Simulation summary

crystal  symmetry  case  method  calculated energy band gap [eV]  lab value
Lu1.5La0.5O3  Ia-3  random-alloy phase  HSE06  5.1  -
Co0.375Ni0.625O  Fm-3m  random-alloy phase  HSE06  3.8  -
Cu2ZnSn0.5Ge0.5S4  Pmn21  random-alloy phase  HSE06  1.5  undoped Cu2ZnSn0.5Ge0.5S4 (alloy, I-4): band gap 1.94 eV (UV-vis diffuse reflectance)
Ge0.133Pb0.867Se  Fm-3m  random-alloy phase  HSE06  0.9  -